Calculated properties

Within r2SCAN+rVV10, BiTeF (space group R3m) is found to have a theoretical density of 7.32 g cm⁻³ and an E_coh of 3.20 eV/atom.

When Zn2La (Imma) is measured, the volume is 23.00 Å³/atom (diffraction). Within DFT (PBE), Zn2La (space group P6/mmm) is found to have a V/N of 22.9 Å3/atom.

Within r2SCAN+U, ZnV2O4 (space group I41/a) is found to have a transport spin polarization for the optimal current direction of 0.0 %, a maximum altermagnetic spin splitting of 0.00 eV, an avg. altermagnetic splitting ΔE_avg of 0.000 eV and an energy of the lowest non-altermagnetic order relative to the lowest altermagnetic order of -2.7 meV per magnetic atom.

Within DFT (r2SCAN), Sn2Pd (space group Fm-3m) is found to have an energy of the top of the occupied d states of -2.33 eV.

In the lab, BaO2 (I4/mmm) shows a density of 5.43 g/cm³ (tetragonal). Within r2SCAN+rVV10, tetragonal barium dioxide is found to have a theoretical density of 5.74 g cm⁻³ and an E_coh of 4.81 eV/atom.

TlAu3Rb2 (space group Pmma) was studied in HSEsol, where its formation energy equals -0.21 eV/atom.

HfLiCsO3 (space group Cmcm) was studied in r2SCAN+rVV10, where its total magnetic moment per atom equals 0.00 μB per atom.

SnZn2S4 (space group Imma) was studied in r2SCAN+rVV10, where its theoretical density equals 4.53 g cm⁻³, its energy above the lowest-energy combination of other phases equals 81 meV atom⁻¹ and its E_coh equals 3.43 eV/atom.

Within r2SCAN+rVV10, CrAlTlF7 (space group Pc) is found to have a total magnetic moment per atom of 0.00 μB per atom.

Experiment gives YAs (Fm-3m) a volume of 24.21 Å³/atom (diffraction). YAs (yttrium monoarsenide) (space group F-43m) was studied in hybrid DFT (HSE06), where its V/N equals 33.6 Å3/atom.

PaTh2O6 (space group P-3m1) was studied in DFT (r2SCAN), where its V/N equals 14.4 Å3/atom.

RbTlS2O8 (space group R32) was studied in hybrid DFT (HSE06), where its computed Eg equals 3.90 eV.

InScTe3 (space group Fddd) was studied in r2SCAN+rVV10, where its V/N equals 31.4 Å3/atom.

Within DFT (r2SCAN), Nb4AcO6 (space group P4/mmm) is found to have an εp of occupied O states of -6.41 eV.

Experimentally, Lu2Si2O7 (C2/m) has an optical gap of 7.15 eV (10 K, exciton peak in synchrotron VUV luminescence excitation). Within DD-r2SCANH with spin-orbit coupling, C-type lutetium disilicate is found to have a computed Eg of 8.23 eV.

Within DFT (r2SCAN), Cu3CsSi4O12 (space group C2/m) (remark: the magnetic order is undecided) is found to have a maximum local magnetic moment of 0.83 Bohr magnetons, a Js of 0.18 T, an absolute DOS spin polarization at EF of 100 % and a magnetic energy difference ΔE = E_other − EFM (lowest-energy other order) of 0.0 meV per magnetic atom.